Calculated properties

LAK run on Ta2VC3 (space group P-3m1), neutral vanadium-on-Ta antisite, 24-site supercell finished: DOS within ~0.4 eV of EF = 0.382 states/eV per atom
PBEsol run on WTa2Al9 (space group Fmmm) finished: DOS within ~0.4 eV of EF = 0.280 states/eV per atom
r2SCAN run on In8N7As (space group Cm), Zn substituting for In (site 8 of 8), 6.25% Zn finished: DOS within ~0.4 eV of EF = 0.051 states/eV per atom
PBE run on HfTiGa4 (space group I-4m2) finished: DOS within ~0.4 eV of EF = 0.359 states/eV per atom
PBEsol run on CoAl4 (space group R-3m) finished: DOS within ~0.4 eV of EF = 0.533 states/eV per atom, spin polarization near the Fermi level = -15.93 %, maximum local spin moment = 0.659 μ_B
PBEsol run on Ti4Co7Ge6 (space group Im-3m), neutral Ge-on-Co antisite (4-fold site), 34-site supercell finished: DOS within ~0.4 eV of EF = 0.734 states/eV per atom
PBEsol run on ZrSi2 (zirconium disilicide) (space group P21/m) finished: DOS within ~0.4 eV of EF = 0.244 states/eV per atom
LDA run on FeO (iron(II) oxide) (space group P42/mmc) (remark: not the ground state) finished: DOS within ~0.4 eV of EF = 1.115 states/eV per atom, spin polarization near the Fermi level = -58.15 %, maximum local spin moment = 2.323 μ_B [expt.: FeO (Fm-3m): ordered moment 4.03 μB (for Fe, for the composition Fe₀.₉₉O, at 8 K, by neutron diffraction, on a powder)]